DFT results

PET-OMat-S (machine-learned potential) gives trigonal Hf1 Lu2 N3 (#164) a c44 of 162.3 GPa, a Poisson's ratio (Hill) of 0.203, a longitudinal wave velocity of the polycrystalline aggregate of 5.789 km/s, a S-wave velocity of the polycrystalline material of 3.535 km/s and a Debye temperature ΘD from the average sound velocity of 498.3 K.
MACE-MPA-0 (machine-learned potential) gives tetragonal Cr1 Nb2 Ti1 (#123) (remark: doubtful: the cell is unstable against strain in DFT) a c44 of 1.69 GPa, a Poisson's ratio (Hill) of 0.446, a longitudinal wave velocity of the polycrystalline aggregate of 4.898 km/s, a S-wave velocity of the polycrystalline material of 1.536 km/s and a Debye temperature ΘD from the average sound velocity of 205.3 K.
PET-OMat-S (machine-learned potential) predicts that tetragonal La1 Sc2 Zn1 (#99) has a c44 of 32.63 GPa, a Poisson's ratio (Hill) of 0.297, a longitudinal wave velocity of the polycrystalline aggregate of 4.001 km/s, a S-wave velocity of the polycrystalline material of 2.151 km/s and a Debye temperature ΘD from the average sound velocity of 243.5 K.
MACE-MPA-0+D3(BJ) (machine-learned potential) predicts that tetragonal B1 Ga3 P4 (#115) has a c44 of 59.20 GPa, a Poisson's ratio (Hill) of 0.298, an estimated Vickers hardness (empirical correlation) of 6.675 GPa, a longitudinal wave velocity of the polycrystalline aggregate of 6.175 km/s, a S-wave velocity of the polycrystalline material of 3.312 km/s and a Debye temperature ΘD from the average sound velocity of 422.4 K.
HISS gives LiNbO3-type MgTiO3 a c44 of 90.37 GPa, a Poisson's ratio (Hill) of 0.274, a longitudinal wave velocity of the polycrystalline aggregate of 9.058 km/s, a S-wave velocity of the polycrystalline material of 5.051 km/s and a Debye temperature ΘD from the average sound velocity of 777.3 K. As measured, MgTiO3 (R-3) has a Debye temperature of 687 K (from elastic constants, from the density and sound velocities measured by Liebermann). As measured, MgTiO3 (ilmenite structure, R-3) has a longitudinal speed of sound of 8.38 km/s (polycrystal) and a transverse speed of sound of 4.49 km/s (polycrystal).
PET-OMat-S (machine-learned potential) predicts that hexagonal In1 Pt1 Ti1 (#194) has a c44 of 23.40 GPa and a Poisson's ratio (Hill) of 0.374.
MACE-MPA-0 (machine-learned potential) predicts that tetragonal Ru1 Ta4 W1 (#123) has a c44 of 90.00 GPa, a Poisson's ratio (Hill) of 0.354, a longitudinal wave velocity of the polycrystalline aggregate of 4.999 km/s, a S-wave velocity of the polycrystalline material of 2.377 km/s and a Debye temperature ΘD from the average sound velocity of 309.3 K.
PET-OMat-S (machine-learned potential) gives hexagonal Cd5 Pt1 (#187) a c44 of 10.09 GPa, a Poisson's ratio (Hill) of 0.399, a longitudinal wave velocity of the polycrystalline aggregate of 2.582 km/s, a S-wave velocity of the polycrystalline material of 1.058 km/s and a Debye temperature ΘD from the average sound velocity of 129.5 K.